HSE06 predicts that TaNbSnO₆ in C2, monoclinic has a Ta–neighbour distance averaged over the 6 closest atoms of 2.000 angstrom and a Nb–neighbour distance averaged over the 6 closest atoms of 2.004 angstrom.

v2-sregTM predicts that TiP-type ZrP has a mean density of states in a window of roughly ±0.4 eV centred on E_F of 0.310 states/eV per atom.

PBEsol predicts that the BaSrBiF₂(100) surface in I4mm, tetragonal (8.2 Å slab) (remark: doubtful) has a mean density of states in a window of roughly ±0.2 eV centred on E_F of 0.343 states/eV per atom.

HSE12s gives Ti₃Ir₂NiInAl₂ in Amm2, orthorhombic a mean density of states in a window of roughly ±0.2 eV centred on E_F of 0.107 states/eV per atom.

HSE06 predicts that a neutral Zr antisite on the Y site (Zr_Y) in Y₂ScZr₃N₆ in C2/m, monoclinic (supercell size: 36 atoms, reference: pure elements) (remark: doubtful: it includes the strain energy of another functional's geometry) has a formation enthalpy of 0.1 eV.

r2SCAN predicts that a (100) film of HfTaSi (about 11 Å thick (on the ordered crystal's own axes)) has a work function Φ of 4.2 eV.

r2SCAN gives S at the O position (S_O) (3-fold site) in fergusonite LuNbO₄ (1 in every 16 substituted) a substitution energy E_sub of 4.5 eV.

HSE06 gives Gd at the vanadium position (Gd_V) in D022 VAl₃ in I4/mmm, tetragonal (1 in every 9 substituted) (remark: doubtful) a mean density of states in a window of roughly ±0.4 eV centred on E_F of 0.173 states/eV per atom and a spin polarization P close to the Fermi level of -45.37 %.

Experimentally, bulk SnO2 (P42/mnm) has a band gap of 3.6 eV (300 K, optical). LDA gives the SnO₂(001) surface in Fd3̄m, cubic (4.5 Å slab) a computed bandgap of 1.3 eV.

SevenNet-0 (machine-learned potential) predicts that Fe2Pt3Cu in P4/mmm has an average volume per atom of 14 Å³ per atom.

PBEsol predicts that Hf₁₀Ga₆C in P3̄1m, trigonal has a mean density of states in a window of roughly ±0.4 eV centred on E_F of 0.680 states/eV per atom, a shear modulus (VRH average) of 76.89 GPa, an E_VRH of 193.6 GPa, an elastic stiffness constant C11 of 257.6 GPa, an elastic stiffness constant C12 of 100.7 GPa and an elastic stiffness constant C13 of 74.94 GPa.

rVV10 gives a 2D sheet of AsP₃ in Pm, monoclinic (thickness of 3 layers) (remark: doubtful) an ionisation energy of 4.8 eV.

r2SCAN predicts that a neutral In monovacancy (V_In) (site 1 of 2) in In₂Ga₂Al₃N₇ in R3m, rhombohedral (simulation box of 42 atoms) has a total magnetic moment per cell of 3 Bohr magnetons and a largest atomic spin magnetic moment of 0.589 Bohr magnetons.

PBEsol predicts that Ga substituting for Zn in ZnBF5 in C2/c (1 in 4) has a computed max. energy gap near E_F of 3.269 eV and a computed highest occupied to lowest unoccupied eigenvalue gap of 0.343 eV.

HSE06 predicts that the AlSnS₂(100) surface in I4/mcm, tetragonal (7.8 Å slab) (remark: doubtful: it includes the strain energy of another functional's geometry) has a surface formation energy of 0.1 J m-2.

rMS-RPBEl predicts that a neutral Sc vacancy (12-fold site) in Sc6IrSb2 in P31m (27-atom cell) has a mean density of states in a window of roughly ±0.4 eV centred on E_F of 0.901 states/eV per atom.

HSE06 gives InGa₂Al₃Sb₆ in R3, rhombohedral a computed bandgap of 1.0 eV.

PBEsol predicts that the BaIr₂PdGa₄(112̄0) surface in R3̄m, rhombohedral (10.6 Å slab) has a surface formation energy of 1.2 J m-2.

PET-OMat-S+D3(BJ) (machine-learned potential) gives a 2D sheet of ZrF₄ in Ccce, orthorhombic (thickness of 2 layers) a cleavage energy E_cl of 0.3 J m-2.

HISS predicts that Ge at the C position (Ge_C) in MnCO₃ in P2/c, monoclinic (1 in every 6 substituted) (remark: not the ground state) has a computed max. energy gap near E_F of 5.222 eV, a computed highest occupied to lowest unoccupied eigenvalue gap of 5.222 eV, a total magnetic moment per cell of 30 Bohr magnetons and a largest atomic spin magnetic moment of 4.466 Bohr magnetons.

PET-MAD-S 1.6 (machine-learned potential) gives AgPd₅Al₉ in R3, rhombohedral a shear modulus (VRH average) of 68.57 GPa, an E_VRH of 173.3 GPa, a maximum zone-centre phonon frequency ω_max of the modelled cell of 367.5 cm-1, an energy of mixing ΔE_mix (reference states: Ag₂Al₃ and Pd₂Al₃, both in space group P3̄m1) of -17.06 meV per atom, a VRH Poisson's ratio of 0.264 and an isotropic aggregate V_P of 5.949 km/s.

LDA predicts that orthorhombic BaCu₂S₂ (remark: doubtful: it includes the strain energy of another functional's geometry) has a formation energy per atom of -1.1 eV per atom.

r2SCAN predicts that Zr₄BN₃ in Pm3̄m, cubic has a mean density of states in a window of roughly ±0.4 eV centred on E_F of 0.288 states/eV per atom.

HSE06 predicts that the WRu₂Zn(110) surface in P4/mmm, tetragonal (8.6 Å slab) has a computed bandgap of 0.0 eV.

r2SCAN predicts that a neutral Zn-on-V antisite in VMn2Zn in P4/mmm (32-atom cell, from the pure elements) (remark: doubtful) has a formation enthalpy of 0.4 eV.

r2SCAN predicts that Lu at the Ba position (Lu_Ba) in BaLaSi₂ in P2₁/m, monoclinic (1 in every 8 substituted) has a mean density of states in a window of roughly ±0.4 eV centred on E_F of 0.646 states/eV per atom.

PBEsol predicts that Ru₄Pt in P6₃/mmc, hexagonal has a mean density of states in a window of roughly ±0.2 eV centred on E_F of 0.939 states/eV per atom.

LDA predicts that a neutral O vacancy (site 2 of 4) in BaGa4O7 in C2/c (24-atom cell, from the pure elements) (remark: doubtful: it includes the strain energy of another functional's geometry) has a formation enthalpy of 4.7 eV.

PET-OMat-S (machine-learned potential) predicts that La₂Pd₄InAl in P3̄m1, trigonal has an average volume per atom of 22 Å³ per atom.

PBEsol gives Ta at the In position (Ta_In) in WZ InAs (doped with 6.25% tantalum) a total magnetic moment per cell of 1.926 Bohr magnetons and a largest atomic spin magnetic moment of 0.828 Bohr magnetons.

r2SCAN predicts that Li₂Hf₃ZrN₆ in Cm, monoclinic has a formation energy per atom of -1.8 eV per atom.

PBEsol gives the ScIrBi(110) surface in F4̄3m, cubic (9.0 Å slab) a mean density of states in a window of roughly ±0.2 eV centred on E_F of 0.790 states/eV per atom.